Q: What does vdW-DF2 give for gamma′-Ni3Al (-1.6% [111] uniaxial strain)?
A: The density of states within about 0.2 eV of the Fermi level is 0.955 states/eV per atom, the mean Fermi velocity is 2.322 10⁵ m/s, the spin polarisation near the Fermi level is -43.28 %, the largest spin moment on one atom is 0.241 μB, the energy relative to the unstrained cell is 2.382 meV/atom and the uniaxial stress, positive in tension is -3.980 GPa.
Experimentally, unstrained Ni3Al (cubic Cu3Au type (L1_2), Pm-3m) has an ordered moment of 0.075 μB (for Ni, magnetisation).

Task: estimate the r²SCAN+D3(BJ) result for BiNS2F6 in Cmmm (+0.75% shear strain between [100] and [010]) (remark: doubtful).
Answer: mean electron effective mass 1.98 m_e

Q: What does HSE06 give for cubic PbSrAsSbO6 in #216?
A: The formation energy is -1.5 eV/atom.

Task: estimate the PBEsol result for MgZnSSe in Pm (+1.6% biaxial strain in the (001) plane).
Answer: lattice constant a 5.756 Å, lattice constant b 4.044 Å, lattice constant c 7.874 Å, density 3.637 g/cm³, mean distance to the nearest neighbour 2.406 Å and shortest distance from Mg to its first shell of neighbours 2.442 Å